{"formula": "cubic BiGdBa2O6", "sg": "Fm-3m", "xc": "PBE+U", "magnetic moment [μB/atom]": 0.7}
{"formula": "Pt4SiGe", "sg": "P-6m2", "xc": "rVV10", "remark": "doubtful: it includes the strain energy of another functional's geometry", "formation energy per atom [eV atom⁻¹]": -0.2}
{"formula": "Cd4Mg2S3Se3", "sg": "P3m1", "xc": "PBEsol+U", "reciprocal of the direction-averaged inverse hole effective mass [m₀]": 0.385}
{"formula": "tetragonal Ti2La3N3O4", "sg": "I-4m2", "xc": "PBEsol0", "calculated energy band gap [eV]": 2.9}
{"formula": "CSi2", "sg": "Imma", "case": "at 3 GPa", "xc": "PET-OMAD-S (machine-learned potential)", "average volume per atom [Å³ per atom]": 12}
{"formula": "tetragonal PZT 50/50 (Pb2ZrTiO6)", "sg": "P4/mmm", "case": "started as Cmmm", "xc": "GGA-PBE", "average volume per atom [Å³ per atom]": 14}
{"formula": "trigonal BAl2Sb2As", "sg": "P3m1", "xc": "SevenNet-l3i5 (machine-learned potential)", "C44 [GPa]": 19.19}
{"formula": "PbHfS3", "sg": "Pnma", "xc": "GGA-PBEsol", "remark": "doubtful: it includes the strain energy of another functional's geometry", "formation energy per atom [eV atom⁻¹]": -1.2}
{"formula": "rhombohedral OsIrLi2O6", "sg": "R-3", "case": "-3% biaxial strain in the (0001) plane", "xc": "SevenNet-0 (machine-learned potential)", "energy relative to the unstrained structure [meV per atom]": 8.954, "average in-plane stress (tensile positive) [GPa]": -4.816}
{"formula": "W4MoN5", "sg": "P-6m2", "case": "+2% biaxial strain in the (0001) plane", "xc": "LDA", "calculated energy band gap [eV]": 0.0}
{"formula": "Au3In", "sg": "Fm-3m", "xc": "GGA-PBEsol", "softest optical mode frequency at q = 0 (negative if unstable) [cm-1]": 81.19}
{"formula": "hexagonal ZrHfN2", "sg": "P-6m2", "case": "-2.25% uniaxial strain along [1-100], other dimensions held", "xc": "GGA-PBEsol", "calculated energy band gap [eV]": 0.0}
{"formula": "orthorhombic HfPbLi2Se4", "sg": "Pmm2", "case": "at 2 GPa", "xc": "HSE06@PBE", "calculated energy band gap [eV]": 0.9}
{"formula": "trigonal Mn2CaAs2", "sg": "P-3m1", "case": "+2% biaxial strain in the (0001) plane", "xc": "GGA-PBE", "a-axis lattice constant [Å]": 4.242, "c-axis length [Å]": 6.891, "ρ_calc [g/cc]": 4.635, "⟨dNN⟩ [Å]": 2.566, "shortest bond length from Ca to its first coordination sphere [Å]": 3.046, "maximum first-shell Ca–neighbour separation r_max [Å]": 3.046, "observed": "unstrained Mn2CaAs2 (P-3m1): a = 4.239, c = 7.027 Å (X-ray diffraction)"}
{"formula": "trigonal CrRbSe2O8", "sg": "P-3m1", "xc": "PBE+U", "average volume per atom [Å³ per atom]": 18}
{"formula": "orthorhombic FeTmSi2", "sg": "Immm", "xc": "GGA-PBE", "a-axis lattice constant [Å]": 5.204, "lattice parameter b [Å]": 7.966, "c-axis length [Å]": 17.91}
{"formula": "orthorhombic In3NSb2", "sg": "Immm", "xc": "LDA", "DOS within ~0.2 eV of EF [states/eV per atom]": 0.329}
{"formula": "Li2TaNbO6", "sg": "R-3", "xc": "r²SCAN", "calculated minimum direct energy gap [eV]": 3.488}
{"formula": "orthorhombic GeSiCSn", "sg": "Pmn2_1", "xc": "MACE-MPA-0 (machine-learned potential)", "average volume per atom [Å³ per atom]": 19}
{"formula": "marcasite-type RuAs2", "sg": "Pnnm", "case": "-0.75% uniaxial strain along [010]", "xc": "GGA-PBEsol", "average volume per atom [Å³ per atom]": 16, "observed": "unstrained RuAs2 (Pnnm): volume = 16.61 Å³/atom (diffraction)"}
{"formula": "monoclinic GaSc5N6", "sg": "C2/m", "case": "on the lattice of Sc5InN6", "xc": "GGA-PBEsol", "Debye temperature derived from elastic moduli [K]": 751.4}
{"formula": "trigonal ScGe2SbTe5", "sg": "P3m1", "xc": "rev-vdW-DF2", "remark": "doubtful", "conduction-band effective mass [m₀]": 0.26}
{"formula": "Ga4PAs3", "sg": "P3m1", "xc": "PET-OMat-S (machine-learned potential)", "average volume per atom [Å³ per atom]": 23}
{"formula": "In3Sb", "sg": "Pmm2", "case": "-3.6% biaxial strain in the (100) plane, other dimensions held", "xc": "r²SCAN", "average in-plane stress (tensile positive) [GPa]": -3.187}